Simulation summary

MgTa2S4 (magnesium tantalum sulfide) [Imm2], at 8 GPa by TPSSh -> calculated band gap 0.61 eV
LaNbO4 (lanthanum orthoniobate) [I41/amd] by DD-r²SCANH -> calculated band gap 6.91 eV; vs experiment: LaNbO4 (monoclinic fergusonite, C2/c): band gap 4.35 eV (powder, UV-vis diffuse reflectance)
Ag (metallic silver) [Im-3m], at 10 GPa by DFT (LDA) -> calculated band gap 0.00 eV; vs experiment: Ag (phase not stated) at ambient pressure: band gap 0 eV (a metal, no gap)
MgNi2Si3 [I4/mmm] by DFT-PBEsol -> calculated band gap 0.00 eV
Al2STe2 [Imm2] by HSEsol -> calculated band gap 3.19 eV
TiV3C3 [R3m], +1.5% biaxial strain in the (0001) plane by DFT-PBEsol -> calculated band gap 0.00 eV
AgAlO2 (silver aluminium oxide) [P63/mmc], +2.25% shear strain between [0001] and [11-20] by DFT-HSE06 -> calculated band gap 2.90 eV; vs experiment: unstrained AgAlO2 (β, cristobalite type): band gap 2.83 eV
Ba4Sn2As5 (barium tin arsenide) [P2/m] by HISS -> calculated band gap 0.00 eV
Hf2CoSi2 (hafnium cobalt silicide) [C2/m] by DFT-PBEsol -> calculated band gap 0.00 eV
W-Ir-Co compound WIr2Co [I4/mmm], spins up-down-up-down by DFT-PBEsol -> calculated band gap 0.00 eV
C6H12S2 [P-1], at 1 GPa by GW (G0W0 from HSE06) -> calculated band gap 5.11 eV
Cs2NaVClF5 [I4mm], spins alternating (101) planes by HSEsol -> calculated band gap 3.47 eV
Rh (elemental rhodium), +1% biaxial strain in the (110) plane by AM05 -> calculated band gap 0.00 eV; vs experiment: unstrained Rh (Fm-3m): band gap 0 eV (a metal, no gap)
La4TiAsTe2 [P2/m] by DFT-PBEsol -> calculated band gap 0.00 eV
Zr2Si [P4/nmm] by TM -> calculated band gap 0.00 eV; vs experiment: Zr2Si (tetragonal, I4/mcm): band gap 0 eV (metallic, no gap)
andalusite (Al2SiO5) by DFT-HSE06 -> calculated band gap 6.86 eV; vs experiment: band gap 9.2 eV (andalusite, 300 K, normal-incidence specular reflectance)